First-principles data

| Compound | Space group | Case | Functional | Remark | Result | experiment |
|---|---|---|---|---|---|---|
| NbTi2CN2 | P-3m1, no. 164 | - | PET-MAD-S 1.6 (machine-learned potential) | - | volume 10.2 Å³/atom | - |
| Lu2LaCs3S6 | C2/m, no. 12 | - | DFT-PBEsol | doubtful | mean electron effective mass 0.48 m_e | - |
| CoNiSi4 | R-3m | (11-20) surface, 7.5 Å film | DFT (LDA) | - | mean distance to the nearest neighbour 2.278 Å; distance between the film's outermost nuclei 5.687 Å; shortest distance between two atoms 2.246 Å | - |
| lonsdaleite (C) | P63/mmc | (10-10) surface, 6.5 Å film, hydrogen-capped | r2SCAN+D4 | - | electron affinity 0.54 eV | - |
| In4TeSeS2 | Cm | sheet, 2 layers | PET-MAD-S 1.6+D3(BJ) (machine-learned potential) | - | cleavage energy 0.29 J/m2 | - |
| Zn2HgCd3Se6 | P3m1, no. 156 | V_{Cd}⁰ center (site 3 of 3), supercell of 36 atoms | DFT-r2SCAN | doubtful: the moment doesn't fit the electron count, so bands are partly filled on this k-mesh | net spin moment of the cell 0.739 μB; largest spin moment on one atom 0.133 μB | - |
| HfSSe | P3m1, no. 156 | - | HSE06@PBE | - | theoretical band gap 1.35 eV | - |
| Ti2CN | R-3m, no. 166 | P_{N} center, 25% P substitution | DFT-PBE | - | density of states within about 0.4 eV of the Fermi level 0.351 states/eV per atom | - |
| ordered Ta0.375Nb0.625 | Pmmm, no. 47 | - | PET-OMat-S (machine-learned potential) | - | volume 18.3 Å³/atom | - |
| ordered Mg0.5Zn0.5O | P3m1, no. 156 | - | HSE06@PBE | - | theoretical smallest direct gap 3.471 eV | Mg0.5Zn0.5O (alloy, P63mc): band gap 4.5 eV (film) |
| Sb2InP3 | P-6m2, no. 187 | (11-20) facet, 4.6 Å thick film | r2SCAN+D3(BJ) | doubtful: it includes the strain energy of another functional's geometry | surface energy 0.46 J/m2 | - |
| AlInAsSb | R3m, no. 160 | - | DFT-HSE06 | - | theoretical widest gap near the Fermi level 0.886 eV; theoretical gap between filled and empty levels 0.886 eV | - |
| InGaSeTe | P3m1 | sheet, 2 layers | DFT (LDA) | - | theoretical smallest direct gap 0.497 eV | - |
| zincblende SiC | - | - | DFT-PBE | - | elastic Debye temperature 1148 K | Debye temperature 1200 K (3C, 300 K) |
| IrBr3 | C2/m, no. 12 | 2D slab, thickness 1 layer | r2SCAN+D3(BJ) | - | cleavage energy 0.24 J/m2 | - |
| ZrSe3 | P2_1/m, no. 11 | 2D slab, thickness 1 layer | PBE+D3(BJ) | - | cleavage energy 0.44 J/m2 | - |
| Al2BaP2 | P6_3/mmc, no. 194 | (11-20) facet, 6.0 Å thick film | DFT-PBE | - | density of states within about 0.2 eV of the Fermi level 0.167 states/eV per atom | - |
| ReSTe | F-43m, no. 216 | (0 0 1) facet, 5.0 Å thick film | DFT-PBEsol | - | mean distance to the nearest neighbour 2.445 Å; distance between the film's outermost nuclei 3.314 Å; shortest distance between two atoms 2.297 Å | - |
| Na9SbP2 | Immm | - | PBE0@PBE | - | theoretical band gap 1.76 eV | - |
| ordered Hf0.5Ti0.5N | Pmmn, no. 59 | V_{Ti}⁰ center, supercell of 32 atoms | DFT-PBE | - | density of states within about 0.4 eV of the Fermi level 0.351 states/eV per atom | - |
| ordered W0.5Mo0.5 | Cmmm, no. 65 | (0 1 0) facet, 6.7 Å thick film | LDA (VWN) | doubtful: it includes the strain energy of another functional's geometry | surface energy 3.53 J/m2 | - |
| wurtzite InP | P6_3mc, no. 186 | - | GLLB-SC | - | theoretical band gap 1.45 eV | InP (P63mc): band gap 1.42 eV (nanostructure, 300 K, photoluminescence) |
| AlBNP | P-6m2 | Pb substituting for Al, 1 in 9 | vdW-DF-cx | - | theoretical gap between filled and empty levels 0.000 eV | - |
| VBi2AsO8 | C2, no. 5 | - | DFT-PBE | - | lattice constant a 7.305 Å; lattice constant b 11.81 Å; lattice constant c 5.165 Å | - |